HSE06@PBE run on gallium phosphate (GaPO4) in I-4, no. 82, (100) surface plane, slab thickness = 9.9 Å finished: theoretical minimum vertical band gap = 5.145 eV; vs measured: bulk GaPO4 (P3121): band gap = 7.1 eV